DFT results

Formula & Symmetry & Case & Method & Remark & Result & measured \\
\hline
Pt$_5$Sc$_2$Zn & Pbam & (100) surface, 5.6 Å thin film & DFT-PBEsol & - & surface formation energy 2.15 J m⁻² & - \\
Ta6W5Al & Immm & (001) surface, 20.5 Å film & DFT-r2SCAN & - & average distance from each atom to its closest neighbor 2.750 angstrom; film thickness (nucleus to nucleus) 18.26 angstrom; shortest interatomic distance 2.669 angstrom & - \\
chalcopyrite MgP$_2$Si & - & - & PBEsol+D3(BJ) & - & atomic volume 20.4 Å³ per atom & volume = 20.65 Å³/atom (diffraction) \\
Au$_3$GeSb & P$\bar{1}$ & - & DFT-r2SCAN & doubtful & atomic volume 21.6 Å³ per atom & - \\
Cl$_3$CoTl & P6$_3$/mmc & - & DFT-r2SCAN & - & a 6.918 angstrom; length of lattice vector c 5.917 angstrom & a = 6.907, c = 5.981 Å (X-ray powder photographs) \\
Al$_3$GaPt$_4$Sr$_2$ & C222 & substitutional barium impurity at the strontium site, 1 in every 6 substituted & DFT-HSE06 & doubtful: it includes the strain energy of another functional's geometry & substitution energy 0.49 eV & - \\
Cu6ZnO8 & Fm-3m & Al substituting for Zn, 1 in 4 & N12 & doubtful: it includes the strain energy of another functional's geometry & substitution energy -3.73 eV & - \\
tetradymite-type Sb$_2$SeTe$_2$ & - & substitutional arsenic impurity at the antimony site, x_As = 12.5% & evGW0@r2SCAN & - & calculated widest DOS gap near the Fermi level E$_F$ 0.356 eV; calculated highest occupied to lowest unoccupied eigenvalue gap 0.356 eV & undoped Sb2SeTe2 (R-3m): band gap = 0.34 eV (296 K, optical transmission) \\
BiCu$_2$Sn & P$\bar{3}$m1 & - & MACE-MPA-0 (machine-learned potential) & - & isotropic shear modulus μ (Hill approximation) 21.17 GPa; Young's modulus (Voigt–Reuss–Hill average) 57.23 GPa; elastic constant C$_{11}$ 89.65 GPa; elastic constant C$_{12}$ 61.39 GPa; elastic constant C$_{13}$ 45.47 GPa; elastic constant C$_{33}$ 95.33 GPa & - \\
LuO$_3$Y & R$\bar{3}$ & - & DFT-PBEsol & - & elastic constant C$_{33}$ 190.9 GPa; elastic constant C$_{44}$ 69.70 GPa; Poisson's ratio (Voigt–Reuss–Hill average) 0.307; v$_L$ (polycrystal) 5.718 km s⁻¹; polycrystalline transverse sound velocity 3.017 km s⁻¹; Debye temperature (elastic) 418.2 K & - \\
Ge$_3$RuSr & P6$_3$/mmc & (11$\bar{2}$0) surface, 12.3 Å thin film & DFT-r2SCAN & - & average distance from each atom to its closest neighbor 2.580 angstrom; film thickness (nucleus to nucleus) 11.72 angstrom; shortest interatomic distance 2.376 angstrom & - \\
CdF$_6$NiRb$_2$ & Fm$\bar{3}$m & substitutional iron impurity at the nickel site, 1 in every 4 substituted & r2SCAN+rVV10 & not the ground state; doubtful: the run may have ended in a false, metastable or unconverged electronic or spin state & calculated widest DOS gap near the Fermi level E$_F$ 2.764 eV; calculated highest occupied to lowest unoccupied eigenvalue gap 0.000 eV & - \\